Calculated properties

urusovite (CuAlO(AsO4)) was studied in r2SCAN meta-GGA, where its B/G ratio equals 1.97, its v_l equals 5.59 km/s, its sound velocity v_T (shear mode) equals 3.08 km/s, its Debye velocity equals 3.43 km/s, its Debye temp. equals 435 K and its κ_ph,min equals 1.2 W/(m K).
Within r2SCAN+rVV10, trigonal Au3Bi5Sb in P31m (remark: metallic, and in good metals electrons carry most of the heat) is found to have a B/G ratio of 3.73, a v_l of 2.53 km/s, a sound velocity v_T (shear mode) of 1.13 km/s, a Debye velocity of 1.27 km/s, a Debye temp. of 125 K and a κ_ph,min of 0.29 W/(m K).
Within r2SCAN meta-GGA, NbNiRu in Amm2 (remark: metallic, and in good metals electrons carry most of the heat) is found to have a B/G ratio of 2.62, a v_l of 6.06 km/s, a sound velocity v_T (shear mode) of 3.05 km/s, a Debye velocity of 3.42 km/s, a Debye temp. of 423 K and a κ_ph,min of 1.2 W/(m K).
rhombohedral CoFeN2 in R3m was studied in r2SCAN meta-GGA, where its B/G ratio equals 2.71, its v_l equals 5.90 km/s, its sound velocity v_T (shear mode) equals 2.93 km/s, its Debye velocity equals 3.29 km/s, its Debye temp. equals 451 K and its κ_ph,min equals 1.4 W/(m K).
Within r2SCAN+rVV10, Rb4Ge(P2S6)2 in C2/c is found to have a B/G ratio of 1.99, a v_l of 2.99 km/s, a sound velocity v_T (shear mode) of 1.64 km/s, a Debye velocity of 1.83 km/s, a Debye temp. of 182 K and a κ_ph,min of 0.39 W/(m K).
Within r2SCAN meta-GGA, GdCr2Al20 in Fd-3m (remark: metallic, and in good metals electrons carry most of the heat) is found to have a B/G ratio of 1.55, a v_l of 6.91 km/s, a sound velocity v_T (shear mode) of 4.06 km/s, a Debye velocity of 4.50 km/s, a Debye temp. of 531 K and a κ_ph,min of 1.3 W/(m K).
cubic Be3Mn4Si3O12Se in P-43n was studied in r2SCAN+U, where its B/G ratio equals 2.60, its v_l equals 7.29 km/s, its sound velocity v_T (shear mode) equals 3.68 km/s, its Debye velocity equals 4.12 km/s, its Debye temp. equals 526 K and its κ_ph,min equals 1.5 W/(m K).
Within r2SCAN meta-GGA, Ba2Al6O11 in Pnnm is found to have a B/G ratio of 1.74, a v_l of 7.23 km/s, a sound velocity v_T (shear mode) of 4.13 km/s, a Debye velocity of 4.58 km/s, a Debye temp. of 588 K and a κ_ph,min of 1.6 W/(m K).
Within r2SCAN+U, CuFeAlO4 in P4122 is found to have a B/G ratio of 2.45, a v_l of 7.51 km/s, a sound velocity v_T (shear mode) of 3.86 km/s, a Debye velocity of 4.32 km/s, a Debye temp. of 598 K and a κ_ph,min of 1.8 W/(m K).
MgHfIrAl in F-43m was studied in r2SCAN meta-GGA, where its B/G ratio equals 2.18, its v_l equals 4.85 km/s, its sound velocity v_T (shear mode) equals 2.59 km/s, its Debye velocity equals 2.89 km/s, its Debye temp. equals 340 K and its κ_ph,min equals 0.87 W/(m K).
Within r2SCAN+rVV10, triclinic C7H8AuBrN2 in P-1 is found to have a B/G ratio of 1.88, a v_l of 2.61 km/s, a sound velocity v_T (shear mode) of 1.45 km/s, a Debye velocity of 1.62 km/s, a Debye temp. of 216 K and a κ_ph,min of 0.62 W/(m K).
tetragonal Sc2IrIn8 in P4/mmm was studied in r2SCAN meta-GGA (remark: metallic, and in good metals electrons carry most of the heat), where its B/G ratio equals 2.66, its v_l equals 3.76 km/s, its sound velocity v_T (shear mode) equals 1.88 km/s, its Debye velocity equals 2.11 km/s, its Debye temp. equals 223 K and its κ_ph,min equals 0.53 W/(m K).
La2Y3Ir2 in C2/m was studied in r2SCAN meta-GGA (remark: metallic, and in good metals electrons carry most of the heat), where its B/G ratio equals 1.93, its v_l equals 3.15 km/s, its sound velocity v_T (shear mode) equals 1.74 km/s, its Debye velocity equals 1.94 km/s, its Debye temp. equals 189 K and its κ_ph,min equals 0.40 W/(m K).
orthorhombic Ba2MgZn3 in Cmcm was studied in r2SCAN meta-GGA (remark: metallic, and in good metals electrons carry most of the heat), where its B/G ratio equals 1.85, its v_l equals 2.87 km/s, its sound velocity v_T (shear mode) equals 1.61 km/s, its Debye velocity equals 1.79 km/s, its Debye temp. equals 173 K and its κ_ph,min equals 0.36 W/(m K).
cubic BaAg4F12 in Im-3m was studied in r2SCAN meta-GGA (remark: metallic, and in good metals electrons carry most of the heat), where its B/G ratio equals 2.92, its v_l equals 5.08 km/s, its sound velocity v_T (shear mode) equals 2.47 km/s, its Debye velocity equals 2.77 km/s, its Debye temp. equals 318 K and its κ_ph,min equals 0.83 W/(m K).
monoclinic Sr2CaAl2P4 in C2/m was studied in r2SCAN meta-GGA, where its B/G ratio equals 1.66, its v_l equals 5.53 km/s, its sound velocity v_T (shear mode) equals 3.20 km/s, its Debye velocity equals 3.55 km/s, its Debye temp. equals 369 K and its κ_ph,min equals 0.81 W/(m K).
Within r2SCAN meta-GGA, orthorhombic HfZr2PdCu2Al3 in Amm2 (remark: metallic, and in good metals electrons carry most of the heat) is found to have a B/G ratio of 1.81, a v_l of 5.72 km/s, a sound velocity v_T (shear mode) of 3.23 km/s, a Debye velocity of 3.59 km/s, a Debye temp. of 418 K and a κ_ph,min of 1.0 W/(m K).
orthorhombic V2MoMnB4 in Pmm2 was studied in r2SCAN meta-GGA (remark: metallic, and in good metals electrons carry most of the heat), where its B/G ratio equals 1.23, its v_l equals 9.16 km/s, its sound velocity v_T (shear mode) equals 5.73 km/s, its Debye velocity equals 6.31 km/s, its Debye temp. equals 895 K and its κ_ph,min equals 2.6 W/(m K).
Within r2SCAN+rVV10, C5H6N2S in C2/c is found to have a B/G ratio of 2.06, a v_l of 3.90 km/s, a sound velocity v_T (shear mode) of 2.12 km/s, a Debye velocity of 2.36 km/s, a Debye temp. of 327 K and a κ_ph,min of 0.98 W/(m K).
cubic Ru2GaGe in Fm-3m was studied in r2SCAN meta-GGA (remark: metallic, and in good metals electrons carry most of the heat), where its B/G ratio equals 2.64, its v_l equals 5.74 km/s, its sound velocity v_T (shear mode) equals 2.88 km/s, its Debye velocity equals 3.23 km/s, its Debye temp. equals 404 K and its κ_ph,min equals 1.1 W/(m K).
monoclinic Y2O3 in C2/m was studied in r2SCAN meta-GGA, where its B/G ratio equals 2.22, its v_l equals 6.73 km/s, its sound velocity v_T (shear mode) equals 3.57 km/s, its Debye velocity equals 3.99 km/s, its Debye temp. equals 496 K and its κ_ph,min equals 1.3 W/(m K). Measurements on Y2O3 (Ia-3) find a longitudinal speed of sound of 6.88 km/s (at room temperature, by a pulse-echo method, on a polycrystal) and a transverse speed of sound of 3.712 km/s (polycrystal, 99.7% dense, ultrasonic). Measurements on Y2O3 (bixbyite, Ia-3) find a Debye temperature of 460 K.
monoclinic Cr2(PO4)I in P21/c was studied in r2SCAN+U, where its B/G ratio equals 2.27, its v_l equals 5.64 km/s, its sound velocity v_T (shear mode) equals 2.97 km/s, its Debye velocity equals 3.32 km/s, its Debye temp. equals 397 K and its κ_ph,min equals 1.0 W/(m K).
orthorhombic C16H16CaO5S in Cmc21 was studied in r2SCAN+rVV10, where its B/G ratio equals 2.58, its v_l equals 3.58 km/s, its sound velocity v_T (shear mode) equals 1.81 km/s, its Debye velocity equals 2.03 km/s, its Debye temp. equals 279 K and its κ_ph,min equals 0.85 W/(m K).
Within r2SCAN meta-GGA, monoclinic VCrC in P21/c (remark: metallic, and in good metals electrons carry most of the heat) is found to have a B/G ratio of 1.40, a v_l of 7.99 km/s, a sound velocity v_T (shear mode) of 4.83 km/s, a Debye velocity of 5.34 km/s, a Debye temp. of 727 K and a κ_ph,min of 2.1 W/(m K).
Within r2SCAN meta-GGA, orthorhombic BaCu2P4 in Fddd is found to have a B/G ratio of 1.77, a v_l of 5.38 km/s, a sound velocity v_T (shear mode) of 3.05 km/s, a Debye velocity of 3.40 km/s, a Debye temp. of 380 K and a κ_ph,min of 0.91 W/(m K).
ZrGeAs in P4/nmm was studied in r2SCAN meta-GGA (remark: metallic, and in good metals electrons carry most of the heat), where its B/G ratio equals 1.70, its v_l equals 5.47 km/s, its sound velocity v_T (shear mode) equals 3.14 km/s, its Debye velocity equals 3.49 km/s, its Debye temp. equals 390 K and its κ_ph,min equals 0.92 W/(m K).
Within r2SCAN meta-GGA, tetragonal TaV4Mo5 in P4/mmm (remark: metallic, and in good metals electrons carry most of the heat) is found to have a B/G ratio of 3.73, a v_l of 5.76 km/s, a sound velocity v_T (shear mode) of 2.56 km/s, a Debye velocity of 2.89 km/s, a Debye temp. of 350 K and a κ_ph,min of 1.0 W/(m K).
Li2Pr2Ge3 in Cmcm was studied in r2SCAN meta-GGA (remark: metallic, and in good metals electrons carry most of the heat), where its B/G ratio equals 1.31, its v_l equals 4.76 km/s, its sound velocity v_T (shear mode) equals 2.93 km/s, its Debye velocity equals 3.23 km/s, its Debye temp. equals 349 K and its κ_ph,min equals 0.78 W/(m K).
Within r2SCAN+U+rVV10, Ca3Fe2O5Cl2 in I4/mmm is found to have a B/G ratio of 1.90, a v_l of 6.24 km/s, a sound velocity v_T (shear mode) of 3.47 km/s, a Debye velocity of 3.87 km/s, a Debye temp. of 476 K and a κ_ph,min of 1.3 W/(m K).
Ni2PtSi4 in R-3m was studied in r2SCAN meta-GGA (remark: metallic, and in good metals electrons carry most of the heat), where its B/G ratio equals 2.44, its v_l equals 6.13 km/s, its sound velocity v_T (shear mode) equals 3.16 km/s, its Debye velocity equals 3.53 km/s, its Debye temp. equals 441 K and its κ_ph,min equals 1.2 W/(m K).
triclinic Hf7S12 in P-1 was studied in r2SCAN meta-GGA (remark: metallic, and in good metals electrons carry most of the heat), where its B/G ratio equals 1.51, its v_l equals 4.19 km/s, its sound velocity v_T (shear mode) equals 2.48 km/s, its Debye velocity equals 2.75 km/s, its Debye temp. equals 295 K and its κ_ph,min equals 0.66 W/(m K).
CaLaAg4 in Imm2 was studied in r2SCAN meta-GGA (remark: metallic, and in good metals electrons carry most of the heat), where its B/G ratio equals 3.63, its v_l equals 3.40 km/s, its sound velocity v_T (shear mode) equals 1.53 km/s, its Debye velocity equals 1.72 km/s, its Debye temp. equals 178 K and its κ_ph,min equals 0.43 W/(m K).